Computed values

Within MS0, VNO [I41md] is found to have a formation energy per atom of -1.4 eV per atom.
PdTiZr [Cmcm] was studied in r²SCAN, where its formation energy per atom equals -0.4 eV per atom.
Within r²SCAN, Pd3Zn2Sr [P6/mmm] is found to have a formation energy per atom of -0.7 eV per atom.
Ni5Ge [C2/m] was studied in AM05 (remark: doubtful: it includes the strain energy of another functional's geometry), where its formation energy per atom equals -0.2 eV per atom.
Within LDA, TlSb2O4Br [P4/mmm] is found to have a formation energy per atom of -1.3 eV per atom.
Within r²SCAN, pyrite-type zinc disulfide is found to have a formation energy per atom of -0.5 eV per atom.
Within rVV10, Ga2S3 [Cmc21] is found to have a formation energy per atom of -0.7 eV per atom. Experimentally, Ga2S3 (Cc) has a formation enthalpy of -516 kJ/mol (298 K, thermochemical tables).
Ti3GeO8 [Pmmm] was studied in r2SCAN+D3(BJ), where its formation energy per atom equals -3.0 eV per atom.
Within rev-vdW-DF2, ordered Ta0.5Nb0.5 [Fd-3m] is found to have a formation energy per atom of 0.0 eV per atom.
KTlS2 [I4/mcm] was studied in optB88-vdW, where its formation energy per atom equals -0.8 eV per atom.
NiCu2Si [I4/mmm] was studied in HSE06, where its formation energy per atom equals -0.2 eV per atom.
InAu2LaO4 [P-3m1] was studied in RPA@r2SCAN, where its formation energy per atom equals -1.6 eV per atom.
Cu2BaSi [P63/mmc] was studied in PBEsol, where its formation energy per atom equals -0.3 eV per atom.
Within vdW-DF-cx, PtTiS2Se2 [Cm] (remark: doubtful: it includes the strain energy of another functional's geometry) is found to have a formation energy per atom of -0.9 eV per atom.
Within r²SCAN, AlNi2Si [Fm-3m] is found to have a formation energy per atom of -0.5 eV per atom.
Within HSE06, In4Sb3N [P-43m] (remark: doubtful: it includes the strain energy of another functional's geometry) is found to have a formation energy per atom of 0.1 eV per atom.
Within PET-MAD-S 1.6 (machine-learned potential), ordered Hg0.75Mg0.25Se0.5Te0.5 [R3m] is found to have a formation energy per atom of -0.5 eV per atom.
Within OFR2, AlAuCa [P4/nmm] is found to have a formation energy per atom of -0.7 eV per atom.
Within PBEsol, ZrPt2 [Immm] is found to have a formation energy per atom of -1.0 eV per atom.
MgSnO3 (magnesium metastannate) [R-3c] was studied in RPA@r2SCAN (remark: doubtful: it includes the strain energy of another functional's geometry), where its formation energy per atom equals -2.3 eV per atom.
ZnNa2O2 [I4/mmm] was studied in PBEsol, where its formation energy per atom equals -1.3 eV per atom. In the lab, ZnNa2O2 (phase not stated) shows a formation enthalpy of -188 kcal/mol (298 K).
Within HSE06, Ti2VWN2 [P4mm] is found to have a formation energy per atom of -0.5 eV per atom.
ZnAu7 [Fm-3m] was studied in PBEsol, where its formation energy per atom equals -0.1 eV per atom.
YLa3O6 [P3m1] was studied in MACE-MPA-0 (machine-learned potential), where its formation energy per atom equals -3.6 eV per atom.